CaAl2Si6O16·5H2O (P21): calculated and measured properties

### Volume
| source | value | notes |
|---|---|---|
| r2SCAN | 11.36 Å³/atom | calculated |
| experiment | 11.36 Å³/atom | diffraction |

### Density
| source | value | notes |
|---|---|---|
| r2SCAN | 2.22 g/cm³ | calculated |
| experiment | 2.21 g/cm³ | goosecreekite |